Computed values

1. HgCd2SeTe2 (P3m1, no. 156): Stillinger-Weber (force field) (remark: without LO-TO splitting) highest optical phonon frequency at Γ 236 cm-1
2. KRb2AsClF5 (I4mm, no. 107): r2SCAN calculated energy band gap 4.86 eV
3. anhydrite-type NaO4Cl, neutral sodium vacancy defect (Vac(Na)), pure-element reservoirs, 36-atom supercell: MACE-MPA-0+D3(BJ) (machine-learned potential) E_form 4.81 eV
4. AlScN2 (11-20) (R-3m, no. 166), film thickness 9.1 Å: LDA IP 4.04 eV
5. Ge-I (111), H-passivated thin film, t = 9.9 Å: PBEsol electron affinity 4.02 eV
6. Li3In (Fm-3m): r2SCAN mean density of states in a window of roughly ±0.4 eV centred on EF 0.375 states/eV per atom
7. In2GeSiO7 (Cm, no. 8), phosphorus substituting for oxygen (P(O)) (site 1 of 5), 1/21 substitution: r2SCAN total magnetic moment per cell 1 μ_B, highest spin magnetic moment among all atomic sites 0.358 μ_B
8. Ga3InTe4 (P3m1, no. 156), cadmium substituting for indium (Cd(In)), 1/4 substitution: LDA (remark: doubtful) mean density of states in a window of roughly ±0.4 eV centred on EF 0.123 states/eV per atom
9. baddeleyite-type TiO2 (001), film thickness 10.0 Å: r2SCAN surface energy per unit area 0.90 J m⁻² [lab value: TiO2 (rutile, P42/mnm): mean surface energy 2.2 J/m² (anhydrous surface)]
10. AlBNP (P-6m2, no. 187), silicon substituting for aluminum (Si(Al)), 11.1% Si doping: PBE+D3(BJ) (remark: doubtful: the moment doesn't fit the electron count, so bands are partly filled on this k-mesh) total magnetic moment per cell 0.535 μ_B, highest spin magnetic moment among all atomic sites 0.011 μ_B
11. CoFe, (110) film, about 8 Å thick, with Pt for the outermost Fe: rev-vdW-DF2 calculated energy band gap 0.00 eV
12. PtSeTe (P3m1, no. 156), neutral antisite platinum on the tellurium sublattice (Pt(Te)), 27-site supercell: PBE mean density of states in a window of roughly ±0.4 eV centred on EF 0.305 states/eV per atom
13. Zr3C2N (P6322): LDA (remark: doubtful: it includes the strain energy of another functional's geometry) formation energy -1.30 eV per atom
14. AlGa3N4 (Cm, no. 8): MACE-MPA-0+D3(BJ) (machine-learned potential) volume per atom 11.2 Å³ per atom
15. InScO3 (C2/m), (100) surface, 11.5 Å film: LDA electron affinity 4.35 eV
16. CaBr2, (001) surface slab, about 11 Å thick, with strontium in place of the outermost calcium: PBE electron affinity 1.93 eV
17. CrWMo2O12 (P4): PBEsol (remark: doubtful: the cell and its end members may not have kept one structure) enthalpy of mixing ΔH_mix from the P4cc end members WMoO6 and CrMoO6 23.44 meV per atom
18. IrO2 (P42/mnm), neutral O vacancy, 24-atom cell, Ir-rich: LDA (remark: doubtful: it includes the strain energy of another functional's geometry) E_form 2.73 eV
19. SiO2 (I-4), (110) surface, 12.5 Å film: PBE electron affinity 4.39 eV [lab value: SiO2 (amorphous): electron affinity 0.9 eV (298 K)]
20. 3R-MoS2 (R3m, no. 160), two-dimensional structure, 1L: LDA IP 6.17 eV [lab value: MoS2 (2H monolayer, P63/mmc): ionisation energy 6.02 eV (monolayer, UPS)]
21. Al4GaAs3Sb2 (Cm, no. 8), neutral aluminum vacancy defect (Vac(Al)) (next to 2 As and 2 Sb), pure-element reservoirs, 30-atom supercell: RPBE (remark: doubtful: it includes the strain energy of another functional's geometry) E_form 2.36 eV
22. In2ZnMg3 (010) (P-62m, no. 189), film thickness 9.9 Å: r2SCAN surface energy per unit area 0.60 J m⁻²
23. CdPdO3 (Cc, no. 9): PBEsol volume per atom 13.1 Å³ per atom
24. TaSi2 (I4/mmm): SevenNet-0 (machine-learned potential) volume per atom 15.0 Å³ per atom [lab value: TaSi2 (P6422): volume 14.47 Å³/atom (diffraction)]
25. SnGeS2 (Pmc21): rev-vdW-DF2 volume per atom 22.7 Å³ per atom
26. Ag3In (100) (I4/mmm, no. 139), film thickness 6.3 Å: optB88-vdW surface energy per unit area 1.01 J m⁻²
27. Cd2SeTe (P3m1): RPBE (remark: doubtful: it includes the strain energy of another functional's geometry) formation energy -0.54 eV per atom
28. GaCuI4 (I-4, no. 82), neutral gallium vacancy defect (Vac(Ga)), pure-element reservoirs, 30-atom supercell: PBEsol E_form 3.18 eV
29. MgPdPt2N3F3 (Pm): LDA (remark: doubtful: it includes the strain energy of another functional's geometry) enthalpy of mixing ΔH_mix from the Pm end members MgPt3N3F3 and MgPd3N3F3 -58.09 meV per atom
30. ZrP2 (Pnma, no. 62), neutral antisite zirconium on the phosphorus sublattice (Zr(P)) (6-fold site), 24-site supercell: PBEsol mean density of states in a window of roughly ±0.4 eV centred on EF 0.329 states/eV per atom
31. Pd2Ni3Co2Fe (Pm, no. 6): vdW-DF-cx mean density of states in a window of roughly ±0.4 eV centred on EF 1.129 states/eV per atom, spin polarization near the Fermi level -62.48 %, highest spin magnetic moment among all atomic sites 2.821 μ_B
32. Ge2N2O (010) (Cmc21, no. 36), film thickness 5.8 Å: MACE-MPA-0+D3(BJ) (machine-learned potential) surface energy per unit area 1.64 J m⁻²